Relaxed structures from a DFT study of Co on As's site in As2Se3 (P21/c)

They can include metastable forms and reference structures, such as a clean host or a free molecule. Learned potentials proposed many of the starting structures, and made any amorphous part.

A periodic cell (As23CoSe36, charge -1, net moment 1 μB), relaxed in r2SCAN+rVV10 with forces of up to 0.12 eV/Å left:
60
Lattice="0 9.9959 0 0.1042 0 12.0943 12.9675 0 0.0064" pbc="T T T"
As 12.383 6.767 0.142
As 3.711 6.751 0.164
As 8.121 6.81 0.18
Se 0.029 8.842 1.171
Se 4.383 8.809 1.19
Se 8.742 8.877 1.22
Se 1.932 2.052 1.424
Se 10.682 2.079 1.414
Se 6.216 1.984 1.46
Se 6.585 5.948 1.878
Se 2.181 5.956 1.874
Se 10.871 5.955 1.869
As 5.947 8.05 2.874
As 1.585 8.1 2.864
As 10.316 8.093 2.891
As 0.45 2.87 3.232
As 4.89 2.982 3.238
As 9.271 3.109 3.155
Se 12.874 0.788 4.242
Se 4.247 0.879 4.21
Se 9.347 1.067 4.558
Se 0.228 7.019 4.584
Se 4.578 7 4.6
Se 8.872 7.117 4.6
Se 6.585 3.688 4.843
Se 2.068 3.774 4.824
Se 10.659 4.03 4.825
Co 11.275 1.968 5.683
As 7.314 1.699 5.931
As 2.693 1.752 5.901
As 5.979 8.218 6.208
As 10.335 8.211 6.227
As 1.625 8.251 6.18
Se 10.989 6.125 7.238
Se 2.293 6.181 7.215
Se 6.632 6.157 7.243
Se 12.691 2.906 7.371
Se 4.162 2.959 7.476
Se 8.53 2.944 7.602
Se 0.118 9.068 7.905
Se 4.464 9.076 7.916
Se 8.825 9.049 7.952
As 8.193 6.927 8.925
As 12.532 6.935 8.92
As 3.846 6.954 8.899
As 11.387 1.946 9.112
As 2.728 2.014 9.205
As 7.025 1.969 9.286
Se 2.201 4.121 10.241
Se 10.763 4.056 10.166
Se 6.434 4.088 10.268
Se 2.451 7.976 10.622
Se 6.799 7.968 10.641
Se 11.106 7.978 10.609
Se 12.993 1.22 10.821
Se 4.289 1.182 10.882
Se 8.581 1.194 10.958
As 0.632 3.251 11.921
As 9.316 3.258 11.94
As 4.903 3.217 11.978

A periodic cell (As23CoSe36, charge -1, net moment 3 μB), relaxed in r2SCAN+rVV10 with forces of up to 0.13 eV/Å left:
60
Lattice="0 9.9959 0 0.1042 0 12.0943 12.9675 0 0.0064" pbc="T T T"
As 3.739 6.758 0.146
As 12.384 6.781 0.123
As 8.118 6.783 0.185
Se 0.065 8.837 1.168
Se 4.406 8.816 1.175
Se 8.747 8.853 1.213
Se 10.659 1.99 1.437
Se 2.013 2.07 1.393
Se 6.198 2.004 1.47
Se 10.908 5.943 1.849
Se 6.579 5.933 1.885
Se 2.21 5.962 1.855
As 1.622 8.094 2.855
As 5.965 8.052 2.863
As 10.316 8.066 2.883
As 0.519 2.94 3.15
As 9.286 3.009 3.207
As 4.901 3.004 3.263
Se 12.936 0.839 4.129
Se 4.26 0.9 4.226
Se 0.254 7.026 4.571
Se 4.588 7.018 4.594
Se 8.854 7.109 4.582
Se 9.228 1.002 4.652
Se 10.74 4.112 4.68
Se 2.069 3.797 4.829
Se 6.603 3.72 4.855
Co 11.399 2.017 5.548
As 2.692 1.766 5.9
As 7.252 1.732 6.004
As 5.995 8.234 6.202
As 10.346 8.171 6.203
As 1.626 8.258 6.184
Se 10.975 6.081 7.231
Se 2.314 6.196 7.212
Se 6.631 6.166 7.235
Se 12.621 2.802 7.487
Se 4.144 2.98 7.48
Se 8.515 2.989 7.646
Se 0.097 9.047 7.901
Se 8.845 9.01 7.938
Se 4.476 9.082 7.914
As 8.197 6.907 8.926
As 12.519 6.908 8.904
As 3.865 6.964 8.902
As 11.351 1.875 9.234
As 2.718 2.014 9.205
As 7.001 2.01 9.309
Se 2.18 4.137 10.203
Se 10.748 4.01 10.252
Se 6.433 4.13 10.293
Se 2.461 7.985 10.619
Se 6.81 7.951 10.643
Se 11.098 7.969 10.588
Se 4.289 1.19 10.876
Se 13.027 1.159 10.881
Se 8.516 1.176 10.989
As 0.661 3.231 11.898
As 4.888 3.233 11.978
As 9.286 3.215 12.008

A periodic cell (As23CoSe36, charge -1, net moment 5 μB), relaxed in r2SCAN+rVV10 with forces of up to 0.13 eV/Å left:
60
Lattice="0 9.9959 0 0.1042 0 12.0943 12.9675 0 0.0064" pbc="T T T"
As 3.719 6.791 0.14
As 12.368 6.812 0.126
As 8.075 6.799 0.179
Se 4.371 8.84 1.189
Se 0.055 8.868 1.167
Se 8.712 8.86 1.223
Se 10.731 2.002 1.397
Se 1.988 2.067 1.398
Se 6.245 2.007 1.477
Se 10.865 5.939 1.815
Se 2.193 5.95 1.841
Se 6.535 5.941 1.878
As 1.602 8.073 2.843
As 10.271 8.042 2.881
As 5.93 8.05 2.869
As 0.533 2.985 3.147
As 9.263 2.993 3.05
As 4.998 3.016 3.304
Se 4.314 0.907 4.237
Se 12.894 0.896 4.151
Se 10.706 4.07 4.627
Se 0.228 7.007 4.558
Se 4.568 7.008 4.601
Se 8.82 7.046 4.559
Se 2.098 3.803 4.819
Se 6.726 3.671 4.861
Se 9.367 0.827 4.97
Co 11.367 2.059 5.556
As 2.74 1.77 5.892
As 7.359 1.678 6.077
As 1.591 8.247 6.171
As 5.995 8.221 6.199
As 10.28 8.164 6.19
Se 2.289 6.201 7.216
Se 6.606 6.152 7.246
Se 10.881 6.044 7.272
Se 12.654 2.767 7.418
Se 4.181 2.987 7.467
Se 8.525 3.041 7.696
Se 8.783 8.991 7.917
Se 12.998 9.015 7.868
Se 4.463 9.084 7.899
As 8.179 6.877 8.943
As 12.444 6.881 8.894
As 3.848 6.977 8.897
As 11.345 1.882 9.199
As 2.768 2.013 9.202
As 7.026 2.059 9.351
Se 10.817 4.044 10.159
Se 2.191 4.126 10.195
Se 6.445 4.169 10.352
Se 2.439 8.006 10.608
Se 6.784 7.972 10.638
Se 11.063 7.977 10.596
Se 13.033 1.176 10.829
Se 4.316 1.209 10.895
Se 8.573 1.219 10.988
As 0.654 3.237 11.884
As 4.912 3.242 12.021
As 9.386 3.254 11.995

A periodic cell (As23CoSe36, charge +1, net moment 1 μB), relaxed in r2SCAN+rVV10 with forces of up to 0.13 eV/Å left:
60
Lattice="0 9.9959 0 0.1042 0 12.0943 12.9675 0 0.0064" pbc="T T T"
As 3.797 6.777 0.147
As 8.164 6.805 0.183
As 12.478 6.841 0.155
Se 4.462 8.821 1.203
Se 0.126 8.902 1.22
Se 8.781 8.858 1.256
Se 1.865 2.102 1.443
Se 6.236 1.997 1.484
Se 10.584 2.157 1.459
Se 10.961 5.934 1.83
Se 6.624 5.892 1.857
Se 2.256 5.967 1.852
As 5.997 7.985 2.876
As 10.396 8.034 2.857
As 1.701 8.081 2.877
As 9.112 3.122 3.134
As 4.882 3 3.233
As 0.527 3.177 3.172
Se 4.245 0.886 4.188
Se 12.674 1.088 4.151
Se 9.181 1.09 4.566
Se 4.613 6.95 4.593
Se 0.311 7.013 4.577
Se 9 6.98 4.591
Se 10.547 4.125 4.813
Se 6.525 3.739 4.889
Se 2.114 3.808 4.872
Co 11.154 2.067 5.536
As 2.723 1.73 5.89
As 7.172 1.718 5.972
As 10.447 8.126 6.228
As 1.704 8.216 6.197
As 6.021 8.165 6.195
Se 12.482 2.704 7.305
Se 6.666 6.127 7.272
Se 11.084 6.055 7.28
Se 2.351 6.162 7.254
Se 4.147 2.909 7.503
Se 8.468 2.904 7.631
Se 0.167 9.04 7.899
Se 8.897 8.98 7.905
Se 4.529 9.062 7.902
As 8.245 6.895 8.935
As 3.912 6.964 8.923
As 12.629 6.925 8.951
As 11.2 1.844 9.216
As 2.739 1.949 9.248
As 6.971 1.904 9.32
Se 10.695 4.03 10.129
Se 2.153 4.087 10.195
Se 6.421 4.058 10.252
Se 2.516 8.011 10.632
Se 6.867 7.973 10.636
Se 11.168 7.97 10.611
Se 12.905 1.194 10.843
Se 4.277 1.158 10.945
Se 8.556 1.172 10.993
As 0.571 3.275 11.86
As 9.224 3.283 11.917
As 4.919 3.227 11.984

A periodic cell (As23CoSe36, charge +1, net moment 3 μB), relaxed in r2SCAN+rVV10:
60
Lattice="0 9.9959 0 0.1042 0 12.0943 12.9675 0 0.0064" pbc="T T T"
As 3.781 6.765 0.141
As 12.493 6.787 0.128
As 8.165 6.813 0.174
Se 4.462 8.806 1.191
Se 0.1 8.857 1.179
Se 8.819 8.854 1.247
Se 1.888 2.102 1.39
Se 6.212 1.999 1.483
Se 10.604 2.134 1.454
Se 10.965 5.923 1.824
Se 6.629 5.913 1.855
Se 2.252 5.962 1.854
As 10.435 8.03 2.848
As 6.001 8.006 2.875
As 1.677 8.083 2.854
As 0.508 3.046 3.171
As 4.865 3.003 3.242
As 9.138 3.046 3.156
Se 4.239 0.879 4.186
Se 12.763 0.969 4.16
Se 9.23 1.072 4.631
Se 0.305 6.998 4.561
Se 4.613 6.964 4.585
Se 9.022 6.963 4.576
Se 6.524 3.729 4.876
Se 2.075 3.799 4.854
Se 10.452 4.144 4.888
Co 11.267 2.11 5.572
As 2.72 1.738 5.882
As 7.185 1.733 5.993
As 10.466 8.11 6.216
As 1.699 8.211 6.172
As 6.015 8.181 6.19
Se 2.358 6.166 7.232
Se 11.073 6.038 7.286
Se 6.672 6.141 7.252
Se 12.482 2.855 7.394
Se 4.161 2.917 7.483
Se 8.425 2.945 7.661
Se 0.175 9.036 7.888
Se 8.921 8.985 7.891
Se 4.511 9.061 7.895
As 8.239 6.91 8.925
As 12.644 6.923 8.939
As 3.915 6.955 8.913
As 11.177 1.914 9.238
As 2.742 1.966 9.226
As 6.945 1.926 9.338
Se 2.161 4.105 10.171
Se 10.651 4.075 10.186
Se 6.403 4.071 10.282
Se 11.177 7.949 10.599
Se 2.509 7.999 10.615
Se 6.862 7.982 10.631
Se 12.882 1.224 10.835
Se 4.27 1.173 10.935
Se 8.541 1.166 11.001
As 0.598 3.293 11.854
As 4.885 3.24 12
As 9.192 3.269 11.953

A periodic cell (As23CoSe36, charge +1, net moment 5 μB), relaxed in r2SCAN+rVV10 with forces of up to 0.13 eV/Å left:
60
Lattice="0 9.9959 0 0.1042 0 12.0943 12.9675 0 0.0064" pbc="T T T"
As 3.756 6.781 0.147
As 12.454 6.821 0.137
As 8.115 6.809 0.179
Se 4.416 8.831 1.191
Se 0.069 8.875 1.209
Se 8.765 8.853 1.245
Se 1.955 2.097 1.383
Se 10.618 2.055 1.408
Se 6.221 2.041 1.491
Se 10.921 5.931 1.807
Se 6.586 5.931 1.872
Se 2.227 5.958 1.856
As 5.971 8.039 2.87
As 10.344 8.021 2.875
As 1.664 8.08 2.858
As 0.516 2.982 3.169
As 4.872 3.046 3.246
As 9.326 3.07 3.181
Se 4.249 0.92 4.191
Se 12.845 0.913 4.193
Se 9.197 1.053 4.593
Se 10.951 4.098 4.617
Se 0.288 7.027 4.576
Se 4.591 6.994 4.589
Se 8.909 7.018 4.584
Se 2.043 3.808 4.853
Se 6.556 3.75 4.864
Co 11.279 1.975 5.616
As 2.711 1.752 5.884
As 7.197 1.747 5.971
As 10.386 8.121 6.198
As 1.684 8.223 6.192
As 5.996 8.214 6.191
Se 2.343 6.169 7.239
Se 11.001 6.06 7.267
Se 6.636 6.166 7.254
Se 12.525 2.635 7.465
Se 4.147 2.946 7.481
Se 8.501 2.96 7.613
Se 0.145 9.01 7.907
Se 8.875 9.005 7.904
Se 4.487 9.076 7.904
As 8.206 6.928 8.931
As 12.569 6.899 8.933
As 3.894 6.969 8.922
As 2.746 1.979 9.222
As 11.19 1.827 9.318
As 6.985 1.977 9.305
Se 10.691 4.027 10.196
Se 2.13 4.103 10.172
Se 6.454 4.117 10.272
Se 2.479 8.007 10.624
Se 6.823 7.989 10.638
Se 11.137 7.966 10.602
Se 4.322 1.207 10.905
Se 12.924 1.18 10.902
Se 8.511 1.165 10.995
As 0.612 3.279 11.88
As 4.925 3.276 11.986
As 9.209 3.256 11.957

A periodic cell (As23CoSe36, charge +3, net moment 1 μB), relaxed in r2SCAN+rVV10 with forces of up to 0.14 eV/Å left:
60
Lattice="0 9.9959 0 0.1042 0 12.0943 12.9675 0 0.0064" pbc="T T T"
As 3.789 6.771 0.108
As 8.165 6.787 0.131
As 12.549 6.844 0.094
Se 4.433 8.798 1.195
Se 8.84 8.777 1.29
Se 0.097 8.877 1.259
Se 6.347 1.916 1.48
Se 10.526 2.217 1.491
Se 1.684 2.019 1.715
Se 11.038 5.842 1.717
Se 2.248 5.911 1.807
Se 6.573 5.899 1.769
As 10.492 7.905 2.801
As 8.875 3.278 2.94
As 1.716 8.006 2.864
As 5.973 7.97 2.859
As 4.835 2.951 3.118
As 0.524 3.291 3.384
Se 4.323 0.863 4.212
Se 8.891 1.296 4.431
Se 10.333 4.365 4.618
Se 9.121 6.668 4.575
Se 0.334 6.927 4.569
Se 4.578 6.951 4.57
Se 6.325 3.882 4.809
Se 2.273 3.839 4.913
Se 12.372 1.519 5.155
As 2.866 1.749 5.938
As 6.956 1.864 5.901
Co 10.327 2.424 5.936
As 6.023 8.144 6.15
As 10.542 8.08 6.222
As 1.716 8.163 6.168
Se 12.344 2.868 7.119
Se 11.055 6.048 7.339
Se 6.666 6.135 7.268
Se 2.36 6.153 7.279
Se 8.491 3.015 7.431
Se 4.241 2.962 7.56
Se 0.1 9.021 7.806
Se 8.92 9.002 7.781
Se 4.538 9.07 7.852
As 8.274 6.943 8.892
As 3.926 6.99 8.922
As 12.64 6.944 8.959
As 11.32 1.646 9.281
As 7.08 1.806 9.287
As 2.89 1.89 9.289
Se 10.915 3.907 10.039
Se 6.597 3.999 10.199
Se 2.254 3.942 10.404
Se 2.525 8.049 10.611
Se 6.893 8.004 10.603
Se 11.17 7.968 10.603
Se 4.574 1.105 10.859
Se 8.723 1.088 10.905
Se 13.009 1.065 10.874
As 9.311 3.25 11.782
As 0.532 3.165 11.95
As 5.108 3.184 11.948

A periodic cell (As23CoSe36, charge +3, net moment 3 μB), relaxed in r2SCAN+rVV10:
60
Lattice="0 9.9959 0 0.1042 0 12.0943 12.9675 0 0.0064" pbc="T T T"
As 3.817 6.777 0.129
As 12.555 6.844 0.089
As 8.212 6.789 0.166
Se 4.499 8.801 1.209
Se 8.864 8.795 1.322
Se 0.038 8.889 1.273
Se 6.278 1.98 1.529
Se 10.492 2.219 1.488
Se 1.743 2.045 1.598
Se 11.038 5.847 1.719
Se 6.625 5.895 1.804
Se 2.265 5.96 1.821
As 10.544 7.919 2.8
As 6.023 7.966 2.887
As 1.714 8.059 2.861
As 8.927 3.207 3.037
As 4.793 2.991 3.206
As 0.46 3.267 3.274
Se 4.232 0.874 4.206
Se 12.249 1.393 4.335
Se 8.947 1.173 4.445
Se 9.168 6.678 4.599
Se 4.607 6.929 4.584
Se 0.359 6.974 4.573
Se 10.427 4.397 4.66
Se 2.112 3.806 4.93
Se 6.35 3.793 4.902
Co 10.609 2.292 5.824
As 2.708 1.706 5.911
As 7.031 1.744 5.93
As 6.07 8.093 6.167
As 1.731 8.203 6.184
As 10.585 8.067 6.252
Se 12.347 2.714 7.3
Se 11.149 6 7.317
Se 6.698 6.082 7.324
Se 2.361 6.171 7.284
Se 8.652 2.851 7.379
Se 4.136 2.913 7.504
Se 0.117 9.044 7.827
Se 8.961 8.966 7.82
Se 4.592 9.052 7.855
As 8.325 6.918 8.925
As 3.941 6.981 8.922
As 12.695 6.945 8.953
As 2.829 1.9 9.278
As 11.208 1.878 9.291
As 6.99 1.874 9.351
Se 6.515 4.078 10.226
Se 10.71 4.063 10.166
Se 2.265 3.995 10.312
Se 6.926 7.973 10.629
Se 11.198 7.974 10.587
Se 2.559 8.053 10.627
Se 4.619 1.126 10.795
Se 12.928 1.178 10.869
Se 8.561 1.153 11.001
As 0.584 3.233 11.921
As 9.166 3.319 11.883
As 5.034 3.206 11.975

A periodic cell (As23CoSe36), relaxed in r2SCAN+rVV10 with forces of up to 0.15 eV/Å left:
60
Lattice="0 9.9959 0 0.1042 0 12.0943 12.9675 0 0.0064" pbc="T T T"
As 3.773 6.757 0.138
As 8.121 6.758 0.127
As 12.467 6.761 0.156
Se 8.786 8.814 1.145
Se 0.109 8.862 1.12
Se 4.449 8.81 1.166
Se 1.793 1.996 1.432
Se 6.281 1.97 1.456
Se 10.628 2.056 1.549
Se 6.609 5.93 1.851
Se 10.935 5.939 1.876
Se 2.242 5.967 1.863
As 1.661 8.104 2.833
As 10.356 8.073 2.843
As 6.002 8.036 2.851
As 0.484 3.013 3.225
As 4.844 2.97 3.193
As 9.149 3.042 3.232
Se 4.264 0.87 4.233
Se 8.526 0.902 4.175
Se 12.886 0.91 4.275
Se 0.28 7.045 4.553
Se 4.605 7.01 4.57
Se 8.961 7.025 4.559
Se 2.147 3.806 4.82
Se 6.375 3.792 4.879
Se 10.657 3.774 4.965
As 7.052 1.726 5.906
As 2.718 1.767 5.923
As 11.33 1.715 6.009
As 1.69 8.244 6.171
As 6.022 8.207 6.177
As 10.379 8.209 6.173
Se 2.337 6.177 7.206
Se 6.694 6.163 7.235
Se 11.023 6.161 7.229
Se 8.531 2.946 7.515
Se 4.128 2.942 7.555
Se 12.613 2.883 7.701
Se 0.188 9.044 7.914
Se 4.52 9.034 7.905
Se 8.84 9.071 7.876
As 3.89 6.926 8.898
As 12.581 6.921 8.919
As 8.257 6.964 8.902
As 7.221 1.894 9.265
As 2.68 1.97 9.273
Co 11.068 2.175 9.282
Se 6.601 3.981 10.269
Se 2.12 4.083 10.271
Se 10.822 4.184 10.307
Se 9.262 1.305 10.584
Se 11.157 7.93 10.622
Se 2.492 7.972 10.607
Se 6.843 7.99 10.613
Se 12.598 1.333 10.776
Se 4.273 1.164 10.917
As 4.994 3.191 11.948
As 0.504 3.261 11.919
As 9.385 3.296 12.02

A periodic cell (As23CoSe36, atomic moments summing to 1.9 μB), relaxed in r2SCAN+rVV10 with forces of up to 0.14 eV/Å left:
60
Lattice="0 9.9959 0 0.1042 0 12.0943 12.9675 0 0.0064" pbc="T T T"
As 3.749 6.729 0.137
As 8.088 6.774 0.11
As 12.403 6.777 0.141
Se 8.725 8.831 1.141
Se 0.095 8.842 1.157
Se 4.403 8.786 1.17
Se 6.269 1.944 1.472
Se 1.873 1.967 1.517
Se 10.665 2.054 1.529
Se 2.207 5.915 1.845
Se 6.593 5.925 1.839
Se 10.86 5.963 1.855
As 1.636 8.039 2.845
As 5.965 8.021 2.849
As 10.306 8.097 2.835
As 4.812 2.963 3.172
As 9.196 3.03 3.214
As 0.504 3.003 3.259
Se 4.222 0.866 4.221
Se 8.559 0.898 4.161
Se 12.889 0.911 4.326
Se 0.239 7.017 4.567
Se 4.573 6.985 4.564
Se 8.914 7.043 4.55
Se 2.15 3.825 4.849
Se 6.354 3.804 4.832
Se 10.686 3.798 4.946
As 7.018 1.738 5.847
As 2.737 1.787 5.947
As 11.332 1.754 6.052
As 1.659 8.22 6.174
As 5.979 8.193 6.17
As 10.318 8.242 6.165
Se 2.294 6.159 7.227
Se 6.666 6.156 7.227
Se 10.964 6.195 7.225
Se 8.448 2.967 7.428
Se 4.193 2.963 7.542
Se 12.642 2.975 7.671
Se 4.485 9.038 7.896
Se 0.154 9.076 7.89
Se 8.759 9.093 7.851
As 3.864 6.926 8.893
As 8.219 6.981 8.893
As 12.524 6.965 8.912
As 7.292 1.879 9.23
As 2.753 1.976 9.253
Co 11.392 2.292 9.565
Se 6.665 3.941 10.282
Se 2.19 4.069 10.303
Se 10.682 4.367 10.327
Se 9.383 1.29 10.51
Se 2.474 7.955 10.612
Se 6.791 7.991 10.6
Se 11.127 8.008 10.62
Se 12.945 1.128 10.803
Se 4.324 1.13 10.892
As 0.612 3.148 11.94
As 5.024 3.158 11.934
As 9.36 3.253 11.986

A periodic cell (As23CoSe36, atomic moments summing to 3.4 μB), relaxed in r2SCAN+rVV10 with forces of up to 0.11 eV/Å left:
60
Lattice="0 9.9959 0 0.1042 0 12.0943 12.9675 0 0.0064" pbc="T T T"
As 3.74 6.738 0.145
As 8.095 6.779 0.121
As 12.399 6.798 0.136
Se 8.718 8.855 1.135
Se 4.399 8.789 1.183
Se 0.097 8.851 1.178
Se 6.248 1.944 1.472
Se 1.96 1.981 1.526
Se 10.673 1.964 1.534
Se 6.587 5.923 1.841
Se 2.198 5.929 1.854
Se 10.87 5.976 1.856
As 10.287 8.099 2.833
As 5.969 8.021 2.856
As 1.628 8.051 2.865
As 0.554 3.018 3.228
As 4.781 2.98 3.161
As 9.171 2.995 3.171
Se 8.496 0.882 4.132
Se 4.217 0.878 4.222
Se 12.927 0.907 4.252
Se 0.219 7.025 4.577
Se 4.568 6.987 4.568
Se 8.911 7.025 4.556
Se 6.353 3.796 4.815
Se 2.162 3.823 4.859
Se 10.662 3.758 4.904
As 6.991 1.736 5.843
As 11.298 1.673 5.928
As 2.733 1.784 5.953
As 1.633 8.223 6.191
As 5.968 8.19 6.183
As 10.321 8.208 6.17
Se 6.656 6.146 7.229
Se 2.268 6.165 7.244
Se 10.961 6.171 7.253
Se 8.458 2.95 7.391
Se 12.624 2.822 7.571
Se 4.175 2.956 7.561
Se 8.76 9.074 7.847
Se 4.467 9.047 7.9
Se 0.131 9.104 7.901
As 3.85 6.934 8.901
As 8.199 6.973 8.903
As 12.516 6.996 8.924
As 7.299 1.885 9.206
As 2.714 1.993 9.268
Co 11.437 2.383 9.529
Se 6.67 3.948 10.271
Se 2.18 4.093 10.318
Se 9.403 1.264 10.416
Se 10.871 4.408 10.525
Se 2.467 7.974 10.621
Se 6.782 7.986 10.613
Se 11.127 8.049 10.63
Se 4.284 1.147 10.903
Se 12.941 1.231 10.87
As 5.035 3.172 11.923
As 0.657 3.203 12.022
As 9.435 3.154 11.981

A periodic cell (As23CoSe36, charge +2), relaxed in r2SCAN+rVV10 with forces of up to 0.14 eV/Å left:
60
Lattice="0 9.9959 0 0.1042 0 12.0943 12.9675 0 0.0064" pbc="T T T"
As 9.137 3.447 0.055
As 3.785 6.774 0.141
As 12.466 6.703 0.17
As 8.095 6.816 0.151
Se 0.106 8.789 1.136
Se 1.67 2.01 1.24
Se 4.404 8.826 1.206
Se 8.808 8.838 1.194
Se 6.324 1.989 1.498
Se 10.63 2.108 1.501
Se 2.27 5.921 1.856
Se 6.585 5.943 1.857
Se 10.913 5.868 1.873
As 1.68 8.032 2.845
As 5.986 8.041 2.868
As 10.353 7.992 2.864
As 0.412 2.959 3.172
As 5.003 3.004 3.28
As 9.271 3.022 3.327
Se 12.931 0.788 4.192
Se 8.668 0.853 4.235
Se 4.465 0.876 4.302
Se 0.294 6.967 4.554
Se 4.626 6.985 4.595
Se 8.953 6.958 4.589
Se 2.115 3.7 4.757
Se 6.6 3.785 4.933
Se 10.855 3.642 5.084
As 11.358 1.429 5.894
As 2.822 1.715 5.901
As 7.184 1.678 5.951
As 1.725 8.144 6.154
As 10.386 8.129 6.19
As 6.017 8.207 6.197
Se 2.386 6.105 7.211
Se 10.995 6.109 7.307
Se 6.711 6.197 7.285
Se 4.213 2.954 7.505
Se 8.567 3.067 7.712
Se 12.45 2.797 7.897
Se 0.211 9.001 7.862
Se 4.494 9.055 7.905
Se 8.885 9.118 7.869
As 3.905 6.941 8.908
As 12.608 6.912 8.929
As 8.252 7.047 8.949
Co 10.434 2.342 9.137
As 2.854 1.951 9.254
As 6.994 2.063 9.317
Se 12.428 1.528 9.928
Se 2.188 4.067 10.229
Se 6.452 4.141 10.345
Se 10.503 4.319 10.331
Se 11.191 7.916 10.642
Se 2.477 7.958 10.612
Se 6.835 8.078 10.649
Se 8.976 1.443 10.703
Se 4.384 1.166 10.936
As 0.496 3.341 11.764
As 4.955 3.214 12.054

A periodic cell (As23CoSe36, charge +2, atomic moments summing to 1.8 μB), relaxed in r2SCAN+rVV10 with forces of up to 0.10 eV/Å left:
60
Lattice="0 9.9959 0 0.1042 0 12.0943 12.9675 0 0.0064" pbc="T T T"
As 9.104 3.443 0.091
As 3.779 6.763 0.126
As 12.434 6.78 0.133
As 8.119 6.851 0.146
Se 0.114 8.827 1.147
Se 4.4 8.8 1.213
Se 8.783 8.875 1.216
Se 1.671 2.014 1.264
Se 6.321 1.979 1.493
Se 10.619 2.137 1.524
Se 2.23 5.902 1.807
Se 6.609 5.935 1.834
Se 10.899 5.916 1.838
As 1.675 8.004 2.832
As 5.987 8.014 2.868
As 10.347 8.02 2.866
As 0.408 2.973 3.186
As 4.983 2.997 3.263
As 9.255 3.049 3.355
Se 12.912 0.815 4.224
Se 8.693 0.862 4.242
Se 4.431 0.865 4.262
Se 0.283 6.93 4.53
Se 4.641 6.931 4.589
Se 8.964 6.948 4.583
Se 2.124 3.701 4.763
Se 6.567 3.752 4.939
Se 10.833 3.679 5.107
As 11.345 1.471 5.93
As 7.158 1.632 5.929
As 2.823 1.704 5.893
As 1.74 8.098 6.112
As 10.388 8.125 6.184
As 6.032 8.164 6.18
Se 2.361 6.079 7.227
Se 11.002 6.13 7.342
Se 6.738 6.171 7.297
Se 4.237 2.928 7.495
Se 8.574 2.985 7.664
Se 0.243 9.027 7.796
Se 4.503 9.027 7.874
Se 8.879 9.114 7.86
Se 12.438 2.824 7.967
As 3.902 6.929 8.899
As 12.603 6.997 8.944
As 8.262 7.056 8.958
As 2.881 1.914 9.237
Co 10.433 2.454 9.241
As 7.012 2.03 9.311
Se 12.518 1.411 9.917
Se 2.173 4.013 10.225
Se 6.471 4.125 10.312
Se 10.503 4.433 10.435
Se 2.497 7.973 10.599
Se 6.831 8.086 10.645
Se 11.208 8.089 10.627
Se 8.963 1.428 10.761
Se 4.395 1.149 10.943
As 0.467 3.233 11.725
As 4.976 3.211 12.03

A periodic cell (As23CoSe36, charge +2, atomic moments summing to 3.3 μB), relaxed in r2SCAN+rVV10 with forces of up to 0.14 eV/Å left:
60
Lattice="0 9.9959 0 0.1042 0 12.0943 12.9675 0 0.0064" pbc="T T T"
As 3.743 6.751 0.172
As 8.066 6.751 0.161
As 12.453 6.771 0.186
Se 4.36 8.819 1.23
Se 8.721 8.819 1.175
Se 0.044 8.868 1.217
Se 6.292 1.964 1.446
Se 1.876 2.042 1.467
Se 10.679 2.045 1.505
Se 2.193 5.929 1.869
Se 6.547 5.911 1.867
Se 10.896 5.909 1.863
As 10.317 8.039 2.838
As 5.959 8.024 2.871
As 1.648 8.059 2.86
As 4.84 2.994 3.146
As 9.207 3.045 3.195
As 0.49 3.023 3.251
Se 8.575 0.907 4.117
Se 4.233 0.893 4.176
Se 12.884 0.895 4.259
Se 4.551 7.007 4.589
Se 8.928 7.006 4.583
Se 0.26 7.051 4.607
Se 2.132 3.829 4.849
Se 6.395 3.797 4.818
Se 10.707 3.798 4.941
As 7.035 1.715 5.82
As 11.276 1.68 5.942
As 2.75 1.776 5.909
As 5.973 8.21 6.182
As 10.338 8.206 6.183
As 1.676 8.267 6.202
Se 2.315 6.205 7.258
Se 6.598 6.16 7.268
Se 11.01 6.176 7.287
Se 8.48 2.933 7.405
Se 4.191 2.957 7.519
Se 12.63 2.823 7.649
Se 0.151 9.113 7.917
Se 4.486 9.075 7.911
Se 8.764 9.052 7.851
As 3.879 6.977 8.935
As 8.183 6.964 8.911
As 12.595 6.995 8.934
As 7.27 1.868 9.191
As 2.755 1.98 9.238
Co 11.331 2.296 9.508
Se 6.671 3.943 10.236
Se 2.179 4.091 10.251
Se 10.67 4.358 10.32
Se 9.35 1.228 10.478
Se 6.794 7.989 10.647
Se 11.139 7.944 10.661
Se 2.465 7.989 10.659
Se 12.896 1.173 10.778
Se 4.331 1.151 10.873
As 0.616 3.209 11.901
As 5.049 3.187 11.912
As 9.357 3.181 11.971

A periodic cell (As23CoSe36, charge +4), relaxed in r2SCAN+rVV10 with forces of up to 0.13 eV/Å left:
60
Lattice="0 9.9959 0 0.1042 0 12.0943 12.9675 0 0.0064" pbc="T T T"
As 9.011 3.403 0.047
As 8.12 6.806 0.129
As 12.576 6.646 0.201
As 3.879 6.723 0.17
Se 0.23 8.778 1.141
Se 1.578 2.062 1.195
Se 4.46 8.812 1.218
Se 8.807 8.837 1.204
Se 6.266 1.971 1.498
Se 10.542 2.127 1.52
Se 6.642 5.933 1.848
Se 2.353 5.884 1.872
Se 10.975 5.885 1.866
As 10.407 8.017 2.843
As 1.788 8.004 2.852
As 6.075 8.041 2.852
As 0.316 2.913 3.196
As 4.915 2.989 3.275
As 9.208 3.057 3.339
Se 12.872 0.736 4.192
Se 8.577 0.893 4.216
Se 4.4 0.864 4.309
Se 0.353 6.986 4.563
Se 4.687 7.042 4.598
Se 9.019 6.976 4.597
Se 2.058 3.694 4.724
Se 6.472 3.805 4.951
Se 10.831 3.633 5.08
As 11.302 1.411 5.89
As 2.767 1.715 5.905
As 7.086 1.677 5.936
As 1.794 8.191 6.139
As 6.112 8.234 6.194
As 10.442 8.162 6.197
Se 2.476 6.14 7.204
Se 11.064 6.13 7.318
Se 6.74 6.189 7.285
Se 4.168 2.981 7.498
Se 8.509 3.053 7.703
Se 12.361 2.769 7.878
Se 0.291 9.026 7.855
Se 4.578 9.106 7.889
Se 8.915 9.127 7.855
As 12.729 6.915 8.895
As 4.006 6.989 8.88
As 8.293 7.057 8.944
Co 10.351 2.323 9.146
As 2.794 1.942 9.218
As 6.905 2.06 9.291
Se 12.316 1.47 9.885
Se 2.102 4.041 10.211
Se 6.358 4.133 10.346
Se 10.428 4.252 10.336
Se 2.543 7.883 10.639
Se 6.845 8.08 10.635
Se 8.881 1.408 10.685
Se 11.277 7.801 10.664
Se 4.34 1.123 10.883
As 0.375 3.295 11.682
As 4.88 3.168 12.053
